formula	symmetry	method	calculated band gap [eV]	measured
Cs2SrHgSb2	Pmc21, no. 26	r²SCAN+rVV10	0.46	-
Na2CaHg	P4mm, no. 99	r2SCAN	0.00	-
BaSrNCl	P21/m, no. 11	HSE06	2.32	-
ZrCl4	Cmmm, no. 65	HSE06	3.27	-
valentinite (Sb2O3)	-	HSE06+D3	2.73	optical gap 3.3 eV (orthorhombic)
Sn2SeI2	R-3m, no. 166	HSE06	1.11	-
La3VSb5	P63/mcm, no. 193	r²SCAN+rVV10	0.00	-
YCrB4-type YbAlB4	-	r2SCAN	0.00	band gap 0 eV (a metal, no gap)
BeAl2O4	R32, no. 155	DD-RSH-CAM	9.15	BeAl2O4 (chrysoberyl, Pnma): band gap 9.0 eV (single crystal)
Bi2S3	R-3m, no. 166	HSE06	1.35	Bi2S3 (Pnma): band gap 1.33 eV
ZrOS	P213	DD-r²SCANH with spin-orbit coupling	3.73	-
CsSn2I5	I4/mcm, no. 140	HSE06	2.06	-
UOI4	I4/m	HSE06	1.27	-
Li2ZrF6	P42/mnm, no. 136	HSE06	8.85	-
SrS4O13	C2/c, no. 15	r²SCAN+rVV10	5.63	-
In2TiF6	P63mc, no. 186	G0W0 with spin-orbit coupling	5.19	-
CaCu2Si2	I4/mmm, no. 139	r²SCAN+rVV10	0.00	-
Zr3Nb2Si3C	Ama2, no. 40	r2SCAN	0.00	-
Cs2LiScI6	P-3m1	r²SCAN+rVV10	2.48	-
Ta2N3	Cmcm, no. 63	r2SCAN	0.00	-
Tl2HfCl6	R-3, no. 148	HSE06	4.94	-
Na2TiO3	Imm2, no. 44	HSE06	5.34	-
BaAlGeF	P3m1	HSE06	0.93	-
Sr3Sc2O5I2	Cmcm, no. 63	r2SCAN	4.42	-
spinel-type HgAl2Se4	-	an optimally tuned hybrid with spin-orbit coupling	1.64	-
SrCaTi2O6	Pmn21, no. 31	G0W0 with spin-orbit coupling	4.07	-
Sr3SiI2	Immm, no. 71	HSE06	0.49	-
rock-salt LaSb	Fm-3m	r2SCAN	0.00	band gap 0 eV (NaCl type, a metal, no gap)
KSb(PO4)2	R-3	HSE06	5.19	-
LiCuZrS3	Cmcm, no. 63	HSE06	1.35	-
K3Ag3N2	R-3m, no. 166	r2SCAN	1.29	-
ZrSnTe	P4/nmm	HSE06	0.00	-